* MnFeCo3Pd3 in P4mm, (001) in-plane biaxial strain of -0.8%: RPBE DOS within ~0.2 eV of EF 0.957 states/eV per atom, spin polarisation of the electronic states near the Fermi level -63.20 %, largest single-site spin moment (m_max) 3.735 Bohr magnetons
* InSc2AlO6 in R3, (0001) in-plane biaxial strain of +1%: DFT-PBEsol volume per atom 11 Å^3/atom
* ScInNb2S4Se4, ultrathin sheet, +2% in-plane biaxial strain: rVV10 (remark: doubtful) ionization energy 5.6 eV
* Hf5CuSn3 in P63/mcm, (0001) in-plane biaxial strain of -1%: DFT-PBE DOS within ~0.4 eV of EF 0.692 states/eV per atom
* Y3InN4 in I4/mmm: DFT-r2SCAN lowest Γ-point phonon frequency excluding acoustic modes (imaginary reported as negative) 116.4 1/cm
* tungsten(IV) oxide, ultrathin sheet: DFT-PBE average in-plane Young's modulus of the sheet 231.1 N/m
* NiPd3Ge4 in Pm: DFT-PBEsol lattice constant a 5.620 Å, b-axis lattice constant 3.544 Å, cell length c 6.097 Å, mass per unit volume 9.141 g/cc, ⟨dNN⟩ 2.437 Å, cell angle beta (conventional cell) 90.09 °
* WC-type niobium(III) nitride: DFT (LDA) volume per atom 10 Å^3/atom [measured: volume = 10.44 Å³/atom (diffraction)]
* CuIn3 in P4/mmm, lattice fixed to that of AgIn3: MACE-MPA-0 (machine-learned potential) (remark: without LO-TO splitting) highest optical phonon frequency at Γ 105 1/cm
* Ga4AlAsPSb3 in Cm: DFT-PBE lattice constant a 13.98 Å, b-axis lattice constant 4.228 Å, cell length c 10.36 Å, mass per unit volume 4.843 g/cc, ⟨dNN⟩ 2.533 Å, cell angle beta (conventional cell) 119.5 °
* Mn3Au3O8 in R32: DFT-PBEsol DOS within ~0.4 eV of EF 0.297 states/eV per atom, spin polarisation of the electronic states near the Fermi level -30.38 %, largest single-site spin moment (m_max) 3.351 Bohr magnetons
* MgZn7S6Se2 in P3m1, (0001) in-plane biaxial strain of -3%: PET-OMat-S (machine-learned potential) volume per atom 21 Å^3/atom
* Ge2STe in Cm, (001) in-plane biaxial strain of -2%: DFT-PBEsol (remark: doubtful: the gap is so narrow that the bands may be crossed or inverted) calculated Eg (direct) 0.305 eV
* LaZnTl in P63/mmc: r2SCAN+D3(BJ)-ATM volume per atom 26 Å^3/atom
* RhNiAl2 in C2/m: PET-OMat-S (machine-learned potential) bulk modulus B0 148 GPa
* CoNiSi2 in P4/mmm, lattice fixed to that of CoPdSi2: DFT-PBEsol calculated band gap Eg 0.0 eV